Computed values

GGA-PBEsol predicts that monoclinic Mo2O12Y5 [C2/m] (under uniaxial strain of +1.5% in the [100] direction) has a volume of 13 Å³/atom. In experiments on unstrained Mo2O12Y5 (C2/m), the volume is 13.10 Å³/atom (diffraction).
GGA-PBEsol predicts that orthorhombic GaTa2W3 [Cmmm] has a volume of 16 Å³/atom.
rVV10 gives orthorhombic BrH3Si [Cmc2_1] a volume of 17 Å³/atom.
r²SCAN+rVV10 predicts that monoclinic C6H8O2 [C2/c] has a volume of 9 Å³/atom. Experiment gives it a volume of 9.31 Å³/atom (150 K, diffraction).
MACE-MPA-0 (machine-learned potential) predicts that Mo2CrNbN4 [P-3m1] has a volume of 10 Å³/atom.
MACE-MPA-0 (machine-learned potential) predicts that trigonal GaNi4SbZr2 [P-3m1] (under uniaxial strain of -2% in the [1-100] direction) has a volume of 15 Å³/atom.
PET-OMat-S (machine-learned potential) predicts that tetragonal NiTa5W4 [P4/mmm] has a volume of 17 Å³/atom.
PBE+U predicts that SbNi7O12 [Cm] has a volume of 10 Å³/atom.